First-principles data

We ran PBEsol on the (110) surface plane of Sc-Pd-Zn compound Sc5Pd4Zn (P4/mmm) (9.2-Å-thick slab) and found that its surface energy is 1.3 J m⁻².
When the (100) surface plane of U-Cu-Bi compound UCuBi2 (P4/nmm) (9.0-Å-thick slab) is calculated with PBEsol (remark: not the ground state), the surface energy is 0.9 J m⁻².
We ran r²SCAN on the (010) surface plane of Mg-Hf-Pt compound MgHf3Pt2 (Pmc21) (8.0-Å-thick slab) and found that its surface energy is 1.7 J m⁻².
We ran r²SCAN on the (100) surface plane of Nb-Fe compound Nb2Fe (I4/mcm) (6.0-Å-thick slab) and found that its calculated band gap is 0.0 eV.
When the Mn-Fe-Co compound Mn3FeCo4 (Pmm2) is calculated with MACE-MPA-0 (machine-learned potential), the ΔHf is 0.0 eV per atom.
We ran HSE06 on CaMnRuSi2 (I-4m2) and found that its net magnetization is 0.6 Bohr magnetons per atom.
When the Ca-Zn-Ga compound Ca6Zn5Ga (Cmmm) is calculated with PBEsol, the B0 is 38 GPa.
When the (001) surface plane of zirconium sulfide Zr5S2 (C2/c) (9.6-Å-thick slab) is calculated with HSE06, the vacuum work function is 3.5 eV.
When Sr3Fe3Si2NbO14 (P321) is calculated with r2SCAN+rVV10 (remark: not the ground state), the largest on-site spin moment is 3.884 Bohr magnetons. Experiment gives it an ordered moment of 3.87 μB (for Fe, 1.8 K, neutron powder diffraction).
When the (110) surface plane of Ti-Al compound Ti3Al7 (C2/m) (7.5-Å-thick slab) is calculated with SCAN+rVV10 (remark: doubtful: it includes the strain energy of another functional's geometry), the surface energy is 2.0 J m⁻².
We ran SevenNet-l3i5 (machine-learned potential) on the Dy-Ni-In compound DyNiIn2 (Cmcm) and found that its average volume per atom is 21 Å^3/atom.
When the Ru-Cu-Al compound RuCu3Al6 (P3m1) is calculated with HSEsol, the density of states within about 0.4 eV of the Fermi energy is 0.176 states/eV per atom.
We ran AM05 on Mg2ScZrAu2Ag2 (P-4m2) and found that its density of states within about 0.4 eV of the Fermi energy is 0.556 states/eV per atom.
When the (010) surface plane of strontium calcium selenide SrCa5Se6 (C2/m) (12.6-Å-thick slab) is calculated with r²SCAN, the E_vac − E_VBM is 4.6 eV.
When a Sc-for-Fe substitution in L12 FePt3 (Pm-3m) (1-in-8 replacement) is calculated with r²SCAN (remark: not the ground state), the energy of substitution is -3.3 eV.
We ran HISS on the (110) surface plane of Mn-Ir compound MnIr4 (I4/m) (12.7-Å-thick slab) (remark: not the ground state) and found that its calculated band gap is 0.0 eV.
When the (101) surface plane of Ti-Ir-Rh compound Ti4IrRh (P4/mmm) (11.6-Å-thick slab) is calculated with r2SCAN+SOC, the vacuum work function is 3.3 eV.
When the Fe-Pd-Au compound Fe2Pd8Au (C2/m) is calculated with MACE-MPA-0 (machine-learned potential), the wavenumber of the lowest-lying optical phonon at the Brillouin zone centre (negative if imaginary) is 86.80 cm^-1.
When the Ru-Pt compound Ru3Pt (P63/mmc) is calculated with r²SCAN, the density of states within about 0.4 eV of the Fermi energy is 1.080 states/eV per atom.
We ran HSE06 on a thin (110)-oriented layer of Hf-Au-Zn compound HfAu2Zn (ca. 9 Å thick, outermost hafnium exchanged for scandium) (remark: doubtful) and found that its density of states within about 0.2 eV of the Fermi energy is 0.453 states/eV per atom.
We ran mBEEF on the Ag-Cu-Al compound Ag2Cu4Al (R3m) (remark: doubtful: it includes the strain energy of another functional's geometry) and found that its ΔHf is 0.0 eV per atom.
We ran PBEsol on the (110) surface plane of lead tin sulfide Pb2SnS3 (Pmmn) (11.7-Å-thick slab) and found that its electron affinity is 3.6 eV.
When a Br-for-Te substitution in platinum bismuth telluride Pt2Bi3Te (P-3) (1-in-6 replacement) is calculated with HSE06, the energy of substitution is 0.9 eV.
We ran r²SCAN on the Co-Cu-Al compound Co3Cu2Al2 (R3m) and found that its length of lattice vector a is 2.618 angstrom, its c lattice constant is 43.17 angstrom, its mass per unit volume is 6.957 g/cm^3, its average nearest-neighbor distance is 2.485 angstrom and its smallest interatomic separation is 2.425 angstrom.
When RbAgC2 (P4/mmm) is calculated with r2SCAN+rVV10, the calculated Eg (direct) is 2.840 eV.
When TiSi2-type RuAl2 is calculated with r2SCAN+rVV10, the calculated Eg (direct) is 1.331 eV.
When the (110) surface plane of Pd-Cu-Zn compound PdCu4Zn5 (P4/mmm) (4.2-Å-thick slab) is calculated with HSE06 (remark: doubtful: the cells may differ in a second way, such as a distortion that only some of them made, so their differences needn't come from the stated change), the vacuum work function is 4.4 eV.
When neutral Cu at an interstitial site in K-Cd-Sn compound K2CdSn (Cmcm) (supercell size: 32 atoms, reference: pure elements) is calculated with PBEsol, the defect formation energy is 1.2 eV.
We ran HSE06 on the (001) surface plane of copper manganese telluride Cu4MnTe4 (I-42m) (5.9-Å-thick slab) and found that its density of states within about 0.2 eV of the Fermi energy is 0.466 states/eV per atom, its degree of spin polarisation around EF is 17.44 % and its largest on-site spin moment is 4.236 Bohr magnetons.
When a neutral As antisite on the Mn site in rubidium manganese arsenide RbMnAs (P4/nmm) (supercell size: 24 atoms) is calculated with MGGAC, the density of states within about 0.4 eV of the Fermi energy is 0.247 states/eV per atom, the degree of spin polarisation around EF is -8.14 %, the net magnetic moment of the simulation cell (spin only) is 5.714 Bohr magnetons and the largest on-site spin moment is 4.024 Bohr magnetons.
We ran HLE16 on GaAl2N3 (Cc) and found that its strong-absorption edge at α = 10 × 10⁴ cm⁻¹ is 5.031 eV, its optical reflectivity at a wavelength of 589 nm is 12.80 %, its real part of the complex refractive index at 589 nm is 2.114, its extinction coefficient k at 589 nm is 0.000, its real part of the complex refractive index at 193 nm is 2.841 and its extinction coefficient k at 193 nm is 0.503. Experiment gives GaAl2N3 (alloy, P63mc) a refractive index of 2.211 (film, along c, prism coupling at 632.8 nm).
We ran HSE12s on the (001) surface plane of potassium thallium chloride KTlCl4 (I41/a) (3.8-Å-thick slab) and found that its calculated Eg (direct) is 4.785 eV.